First-principles data

Q: What does PBE+D4 give for BiSe$_{3}$ (space group R3m, No. 160)?
A: The electronic density of states near the Fermi level (within about 0.2 eV) is 0.704 states/eV per atom and the average electron speed at the Fermi level is 6.171 10⁵ m/s.

Q: What does LDA give for AuCuSn$_{2}$ (space group Imm2, No. 44)?
A: The electronic density of states near the Fermi level (within about 0.2 eV) is 0.342 states/eV per atom.

Measurements on Ag (Fm-3m) find a volume of 17.05 Å³/atom (293 K, diffraction).
Task: estimate the GFN1-xTB (tight binding) result for Ag (space group Im-3m).
Answer: atomic volume 19.0 Å^3/atom

Task: estimate the RPBE result for IrCo$_{2}$Cu$_{2}$Al$_{10}$ (space group P4mm, No. 99) (+3% biaxial strain in (001), no Poisson relaxation).
Answer: electronic density of states near the Fermi level (within about 0.4 eV) 0.468 states/eV per atom, E$_{strain}$ 18.17 meV per atom and mean in-plane normal stress in the tension-positive convention 5.523 GPa

Task: estimate the PBE+D3(BJ) result for HfZrS2Se2 (space group P-3m1) (+2% biaxial strain in the (0001) plane).
Answer: lowest optical-branch frequency at the BZ center (negative for an imaginary mode) 26.23 cm⁻¹

Q: What does MACE-MPA-0 (machine-learned potential) give for Pd$_{2}$AlSi$_{2}$ (space group P-3m1, No. 164)?
A: The bulk modulus B is 124 GPa.

Task: estimate the HSE06@PBE result for Mg3Zn5S4Se4 (space group Pm) (-1.5% uniaxial strain along [010]).
Answer: calculated energy gap 2.88 eV

Experiment gives SiO2 (P3121) a formation enthalpy of -910.6 kJ/mol, or -3.146 eV/atom (298.15 K, CODATA key value).
Task: estimate the r2SCAN result for α-quartz SiO2 (space group P3121) (remark: doubtful: it includes the strain energy of another functional's geometry).
Answer: E$_{form}$ -2.93 eV per atom